CsSe4 (Pbcm): calculated and measured properties

Volume
- calculated, r2SCAN+rVV10: 32.85 Å³/atom
- lab: 33.06 Å³/atom (diffraction)